DFT results

We ran r²SCAN on ZrTi2Pt3Si3 [P3m1] ((0001)-plane biaxial strain: -1%) and found that its V/N is 17 Å^3/atom. We ran r²SCAN on InVO4 [Cmcm] (+3% biaxial strain in the (001) plane) and found that its V/N is 14 Å^3/atom. In the lab, unstrained InVO4 (Cmcm) shows a volume of 13.53 Å³/atom (diffraction). We ran r2SCAN+D3(BJ) on ordered Hf0.75Ti0.25Se2 [R-3m] and found that its V/N is 25 Å^3/atom. When BaCd2Al [Cmcm] is calculated with BEEF-vdW, the V/N is 29 Å^3/atom. When LaCe2Fe3Ge9 [Fmm2] ((001)-plane biaxial strain: +1.5%) is calculated with PET-OMat-S (machine-learned potential), the V/N is 19 Å^3/atom. We ran BEEF-vdW on PdAu4 [Immm] and found that its V/N is 18 Å^3/atom. We ran r²SCAN on AgSc4AlSe8 [P-42m] (uniaxially strained by -2.4% along [100]) and found that its V/N is 29 Å^3/atom. We ran r2SCAN+D4 on P4S9 [P2_1/c] and found that its V/N is 25 Å^3/atom. Experimentally, P4S9 (P21/c) has a volume of 25.03 Å³/atom (diffraction). When MnCoAs3 [Cmmm] is calculated with rev-vdW-DF2, the V/N is 17 Å^3/atom. We ran MACE-MPA-0 (machine-learned potential) on half-Heusler URhSb and found that its V/N is 23 Å^3/atom. When VNi7 [Fm-3m] is calculated with HISS (remark: doubtful), the V/N is 13 Å^3/atom. We ran PBEsol on Cd3In [Pm-3m] and found that its V/N is 22 Å^3/atom. We ran r2SCAN-L on PdNiCuSn [Pmmm] and found that its V/N is 14 Å^3/atom. When Ir5Co2SiGe3 [P3m1] is calculated with MACE-MPA-0 (machine-learned potential), the V/N is 15 Å^3/atom. When AuPd3 [Cmmm] is calculated with PBEsol, the V/N is 15 Å^3/atom. We ran r²SCAN on La3Ni2O7 [I4/mmm] and found that its V/N is 12 Å^3/atom. As measured, La3Ni2O7 (Cmcm) has a volume of 12.56 Å³/atom (diffraction). When MoPd6Au2 [C2/m] is calculated with HSE06, the V/N is 15 Å^3/atom. When In5Zn [Pmma] is calculated with PBEsol, the V/N is 24 Å^3/atom. We ran PBEsol on K2NaP [P6_3/mmc] and found that its V/N is 30 Å^3/atom. We ran SevenNet-0 (machine-learned potential) on Sn3Hf3C4Ge2 [Pmm2] (remark: doubtful: it relaxed to a cell whose proportions differ from the given one's by over 8%) and found that its V/N is 20 Å^3/atom. When Ti7Mo6 [R-3m] is calculated with EAM (force field), the V/N is 18 Å^3/atom. We ran LDA on FeN3O3Br [P6_3mc] (external pressure of 1 GPa) and found that its V/N is 15 Å^3/atom. When TiTaSTe3 [P3m1] is calculated with HSE06+D3(BJ), the V/N is 23 Å^3/atom. When C4H4I2CdN2 [C2/c] is calculated with rVV10, the V/N is 16 Å^3/atom.